tetragonal ordered Ba0.5Sr0.5TiO3 [P4/mmm], +1.5% shear, axes [110] and [001]
functional: DFT-r2SCAN
remark: doubtful
hole effective mass (harmonic mean over directions): 1.189 mₑ

tetragonal cerium iron ruthenium phosphide (CeFeRuP2) [I-4m2]
functional: PET-OMat-S (machine-learned potential)
lowest optical phonon frequency at Γ (imaginary shown as negative): 125.5 1/cm

tetragonal Zr2N2O [I4/mmm], at a pressure of 4.5 GPa
functional: HSE06@PBE
computed band gap: 2.97 eV

trigonal indium gallium aluminum nitride (InGa3Al2N6) [P3m1], (0001)-plane biaxial strain: +2.4%, cell clamped out of plane
functional: HSE06@PBE
computed band gap: 1.91 eV

rock-salt YSb
functional: r²SCAN+rVV10
electronic DOS in a window of about ±0.2 eV centered on the Fermi energy: 0.114 states/eV per atom
isotropic shear modulus μ (Hill approximation): 40.71 GPa
isotropic Young's modulus in the Voigt–Reuss–Hill (VRH) scheme: 101.1 GPa
c11: 158.2 GPa
c12: 18.88 GPa
c44: 27.98 GPa

tetragonal ordered Ba0.5Ca0.5Hf0.5Zr0.5O3 [I-4], (100) in-plane biaxial strain of +1%
functional: MACE-MPA-0 (machine-learned potential)
volume per atom: 14.4 Å^3/atom

orthorhombic neodymium iron oxide (Nd3FeO6) [Cmc21]
functional: PBE+U
cell parameter a: 9.271 Å
lattice parameter b: 11.62 Å
cell length c: 5.664 Å

cubic Ta-Ag compound TaAg3 [Pm-3m], uniaxial strain ε = -1.5% along [111]
functional: rev-vdW-DF2
computed band gap: 0.00 eV

monoclinic Au-Cu-Sn-Bi compound AuCuSnBi [P2/m], uniaxial strain ε = -1.6% along [010]
functional: DFT-PBE
computed band gap: 0.00 eV

Zr3Al3C5 [P63/mmc], -2.4% biaxial strain in the (11-20) plane
functional: DFT-PBEsol
cell parameter a: 3.287 Å
cell length c: 26.81 Å
mass per unit volume: 5.392 g/cm3
mean distance to the closest neighbouring atom: 2.101 Å
minimum first-shell coordination distance d_min of C: 1.913 Å
longest C bond length in the first coordination shell: 2.351 Å
lab value: unstrained Zr3Al3C5 (P63/mmc): a = 3.347, c = 27.642 Å (powder, X-ray diffraction), density = 5.02 g/cm³ (ceramic)

monoclinic TiGeSiO6 [P2], uniaxial strain ε = -1.2% along [001]
functional: DFT-r2SCAN
longest O bond length in the first coordination shell: 1.804 Å
average transverse strain: 0.441 %

wurtzite ZnSe [P63mc], uniaxial strain ε = +1.6% along [0001]
functional: DFT (LDA)
volume per atom: 21.8 Å^3/atom
lab value: unstrained ZnSe (P63mc): volume = 22.39 Å³/atom (diffraction)

orthorhombic gold indium hydride (AuInH4) [Cmmm]
functional: DFT-PBE
computed band gap: 0.00 eV

tetragonal lanthanum yttrium antimonide (LaYSb2) [P4/mmm]
functional: revTPSS
electronic DOS in a window of about ±0.2 eV centered on the Fermi energy: 0.132 states/eV per atom

FeMo2 [P-3m1], P-3m1 order with 67% unlike pairs
functional: EAM (force field)
volume per atom: 14.4 Å^3/atom

hexagonal manganese germanide (Mn3Ge) [P63/mmc], (10-10) in-plane biaxial strain of +3.6%
functional: DFT-PBE
cell length c: 4.329 Å
mass per unit volume: 7.832 g/cm3
mean distance to the closest neighbouring atom: 2.464 Å
minimum first-shell coordination distance d_min of Ge: 2.522 Å
longest Ge bond length in the first coordination shell: 2.743 Å
strain perpendicular to the (10-10) plane: -2.963 %
lab value: unstrained Mn3Ge (hexagonal DO19, P63/mmc): a = 5.36, c = 4.32 Å